When Sc4HfCd5 in P4/mmm is calculated with GGA-PBEsol, the density of states N(E) averaged over approximately E_F ± 0.2 eV is 1.062 states/eV per atom, the G_Hill is 34.57 GPa, the E_Hill is 90.87 GPa, the elastic stiffness coefficient c11 is 99.66 GPa, the elastic stiffness coefficient c12 is 71.77 GPa and the elastic stiffness coefficient c13 is 73.75 GPa.

We ran GGA-PBEsol on CdH12TeO9 in R3 (fixed MgH12TeO9 cell) and found that its elastic stiffness coefficient c33 is 79.83 GPa, its elastic stiffness coefficient c44 is 8.24 GPa, its Poisson's ratio from the Hill-averaged bulk and shear moduli is 0.387, its longitudinal wave velocity of the polycrystalline aggregate is 4.719 km s⁻¹, its transverse acoustic velocity v_T in polycrystalline form is 2.028 km s⁻¹ and its Θ_D (elastic) is 333.7 K.

When Ti4MoCu3 in P4/mmm (-1.6% [100] uniaxial strain) is calculated with r²SCAN, the magnetic moment is 0.3 Bohr magnetons per atom.

We ran optB86b-vdW+U+SOC on C10H2CuF12O4 in P-1 (at 1 gigapascals) and found that its magnetic moment is 0.0 Bohr magnetons per atom.

We ran r²SCAN on Mg2Pb2SnSe5 in I4/mmm and found that its m_e* is 0.13 m_e.

We ran TASK on CaSb2O4 in I4/mmm (fixed CaIn2O4 cell) and found that its m_e* is 0.36 m_e.

We ran r²SCAN on InGa3BBi5 in R3m and found that its D_calc is 7.381 g/cm³, its mean NN distance is 2.663 angstrom, its a is 4.426 angstrom, its c is 54.89 angstrom and its average distance from the Bi site to its first coordination shell is 2.726 angstrom.

In the lab, unstrained InGaZnO4 (R-3m) shows a band gap of 3.27 eV (powder, optical gap). When InGaZnO4 in R3m (+1.5% shear deformation between [11-20] and [1-100]) is calculated with HSE, the calculated E_g^dir is 2.987 eV, the ΔE vs. the undeformed cell is 0.537 meV atom⁻¹ and the shear stress is 0.957 GPa.

We ran PET-OMat-S (machine-learned potential) on In3Ga2As5 in C2 and found that its cell volume per atom is 27 Å^3/atom.

When Cd3Be2Se4Te in R3m (+3% [0001] uniaxial strain) is calculated with GGA-PBEsol, the calculated electronic band gap is 0.0 eV.

Experiment gives Mn3Sn2 (Pnma) an ordered moment of 2.3 μB (powder, for Mn, neutron diffraction at low temperature). When Mn3Sn2 in Pnma is calculated with BLYP, the density of states N(E) averaged over approximately E_F ± 0.4 eV is 0.911 states/eV per atom, the spin polarization near E_F is -10.63 % and the largest local spin magnetic moment μ_spin is 2.458 Bohr magnetons.

We ran SevenNet-0 (machine-learned potential) on In4Ta2O11 in P-1 and found that its compression modulus is 98 GPa.

We ran BEEF-vdW on Hg7Se6Te in R3m (at 1 gigapascals) and found that its cell volume per atom is 32 Å^3/atom.

When unstrained CrN (orthorhombic antiferromagnetic, Pnma) is measured, the ordered moment is 2.36 μB (for Cr, neutron diffraction). When CrN in I4/mmm (-1% equibiaxial strain in (110)) is calculated with GGA-PBEsol, the density of states N(E) averaged over approximately E_F ± 0.4 eV is 0.794 states/eV per atom, the largest local spin magnetic moment μ_spin is 2.018 Bohr magnetons, the ΔE vs. the undeformed cell is 4.227 meV atom⁻¹ and the average in-plane normal stress (+ tensile, − compressive) is -7.168 GPa.

We ran HSE on LuAgO2 in P63/mmc and found that its calculated E_g^dir is 4.158 eV.

We ran HSE on RbMgCuTe2 in I-4m2 (+2% [110] uniaxial strain) and found that its m_e* is 0.19 m_e.

We ran HSE on Ba2CuAgSb2 in P-6m2 (+2% [11-20] uniaxial strain) and found that its calculated E_g^dir is 0.944 eV, its ΔE vs. the undeformed cell is 3.290 meV atom⁻¹ and its uniaxial stress (+ tensile, − compressive) is 1.635 GPa.

In the lab, TaPd3 (I4/mmm) at ambient pressure shows a volume of 15.01 Å³/atom (diffraction). When D022 TaPd3 in I4/mmm (at 10 GPa) is calculated with EAM (force field), the cell volume per atom is 15 Å^3/atom.

When Ag2InF5 in Cmcm is calculated with PBE0, the calculated E_g^dir is 3.809 eV.

When Pb2HgSe3 in Immm is calculated with GGA-PBEsol, the formation energy per atom is -0.4 eV/atom.

When Ni4AuSn5 in P4/mmm is calculated with GGA-PBEsol (remark: doubtful), the density of states N(E) averaged over approximately E_F ± 0.2 eV is 0.584 states/eV per atom.

In experiments on MgSe (Fm-3m), the bulk modulus is 62.8 GPa (powder, energy-dispersive X-ray diffraction under pressure). We ran GGA-PBEsol on NiAs-type MgSe in P63/mmc and found that its compression modulus is 65 GPa.

We ran HSE on Sc2AgGa2 in P4/mbm and found that its density of states N(E) averaged over approximately E_F ± 0.2 eV is 0.484 states/eV per atom, its G_Hill is 57.93 GPa, its E_Hill is 141.9 GPa, its elastic stiffness coefficient c11 is 156.4 GPa, its elastic stiffness coefficient c12 is 42.84 GPa and its elastic stiffness coefficient c13 is 62.08 GPa.

We ran PET-OMat-S (machine-learned potential) on SrPd2AsP3 in Imm2 (+0.8% equibiaxial strain in (010)) and found that its cell volume per atom is 21 Å^3/atom.